{"formula": "CO2", "sg": "Cmce", "xc": "r2SCAN+D3(BJ)", "calculated lowest direct band-gap energy E_dir [eV]": 7.772}
{"formula": "Sn2HfZr2Se10", "sg": "P3m1", "xc": "HSE06 hybrid DFT", "calculated lowest direct band-gap energy E_dir [eV]": 1.677}
{"formula": "AgGa2PSe2", "sg": "I-4m2", "case": "+0.5% biaxial strain in the (001) plane", "xc": "GGA-PBEsol", "calculated lowest direct band-gap energy E_dir [eV]": 0.191}
{"formula": "Sn2Ba3GeF18", "sg": "R32", "xc": "HSE06 hybrid DFT", "calculated lowest direct band-gap energy E_dir [eV]": 7.949, "median photon energy hν for optical transitions [eV]": 16.45}
{"formula": "CsRbZnFeH6", "sg": "P3m1", "xc": "HSE06 hybrid DFT", "calculated lowest direct band-gap energy E_dir [eV]": 3.806, "G_VRH [GPa]": 15.93, "modulus of elasticity (Hill average) [GPa]": 39.95, "c11 [GPa]": 40.41, "c12 [GPa]": 16.88, "c13 [GPa]": 0.61}
{"formula": "Zn3Mg2Se3Te2", "sg": "R3m", "xc": "HSE06 hybrid DFT", "calculated lowest direct band-gap energy E_dir [eV]": 1.443}
{"formula": "Sn3Mg4S7", "sg": "Imm2", "xc": "r2SCAN+D3(BJ)-ATM", "calculated lowest direct band-gap energy E_dir [eV]": 0.841}
{"formula": "CuBSSe", "sg": "Cc", "case": "+0.8% (100) biaxial strain", "xc": "HSE06 hybrid DFT", "calculated lowest direct band-gap energy E_dir [eV]": 2.394, "median photon energy hν for optical transitions [eV]": 6.743, "energy relative to the unstrained structure [meV atom⁻¹]": 1.382, "average in-plane stress (tensile positive) [GPa]": 1.779}
{"formula": "alpha-TeO2", "sg": "P41212", "case": "+2% uniaxial strain along [001]", "xc": "HSE06 hybrid DFT", "calculated lowest direct band-gap energy E_dir [eV]": 4.224, "measured": "unstrained TeO2 (alpha-TeO2 (paratellurite), P41212): smallest direct gap 3.79 eV (powder, diffuse reflectance spectroscopy)"}
{"formula": "NiCaF6", "sg": "R-3", "case": "+3.6% (11-20) biaxial strain", "xc": "M06-2X", "calculated lowest direct band-gap energy E_dir [eV]": 8.315, "median photon energy hν for optical transitions [eV]": 11.68}
{"formula": "ZrAl2PbO6", "sg": "R32", "xc": "DFT-LDA", "calculated lowest direct band-gap energy E_dir [eV]": 2.876}
{"formula": "AcCd2BiO6", "sg": "R3", "case": "-2.4% biaxial strain in the (0001) plane", "xc": "HSE06 hybrid DFT", "calculated lowest direct band-gap energy E_dir [eV]": 2.461, "hole eff. mass (directional harmonic avg.) [m0]": 2.890, "energy relative to the unstrained structure [meV atom⁻¹]": 12.97, "average in-plane stress (tensile positive) [GPa]": -5.591}
{"formula": "POCl3", "sg": "Pmn21", "xc": "DD-PBE0", "calculated lowest direct band-gap energy E_dir [eV]": 9.273}
{"formula": "Zn4Mg2Se5Te", "sg": "Cm", "xc": "HSE06 hybrid DFT", "calculated lowest direct band-gap energy E_dir [eV]": 2.047}
{"formula": "TiS2", "case": "two-dimensional crystal", "xc": "DFT-LDA", "remark": "doubtful: the gap is so narrow that the bands may be crossed or inverted", "calculated lowest direct band-gap energy E_dir [eV]": 0.344}
{"formula": "ZnPbMg2Te4", "sg": "Cm", "case": "in the unit cell of Mg2CdZnTe4", "xc": "HSE06 hybrid DFT", "calculated lowest direct band-gap energy E_dir [eV]": 1.797}
{"formula": "In2Si2O7", "sg": "Fd-3m", "case": "applied [001]–[110] shear of +3.6%", "xc": "DFT-LDA", "calculated lowest direct band-gap energy E_dir [eV]": 2.478}
{"formula": "HfSr2S4", "sg": "Pbam", "xc": "HSE06 hybrid DFT", "calculated lowest direct band-gap energy E_dir [eV]": 2.430}
{"formula": "TaAuAgLiTe4", "sg": "P222", "xc": "DD-PBE0", "calculated lowest direct band-gap energy E_dir [eV]": 1.837}
{"formula": "ZrBi2CaO6", "sg": "R3", "case": "at 8 GPa", "xc": "GGA-PBEsol", "calculated lowest direct band-gap energy E_dir [eV]": 3.114}
{"formula": "Ga2ZnS4", "sg": "P-3m1", "case": "in the unit cell of ZnIn2S4", "xc": "rev-vdW-DF2", "calculated lowest direct band-gap energy E_dir [eV]": 0.226}
{"formula": "Mg2PbSnSe2Te2", "sg": "P3m1", "case": "-1% (0001) biaxial strain", "xc": "HSE06 hybrid DFT", "calculated lowest direct band-gap energy E_dir [eV]": 1.982, "median photon energy hν for optical transitions [eV]": 4.585, "energy relative to the unstrained structure [meV atom⁻¹]": 1.256, "average in-plane stress (tensile positive) [GPa]": -0.748}
{"formula": "C26H12F2N2O4", "sg": "P21/c", "case": "at 0.5 GPa", "xc": "HISS", "calculated lowest direct band-gap energy E_dir [eV]": 2.668}
{"formula": "orthorhombic I", "sg": "Cmce", "xc": "r2SCANh", "calculated lowest direct band-gap energy E_dir [eV]": 1.856, "measured": "band gap 1.3 eV"}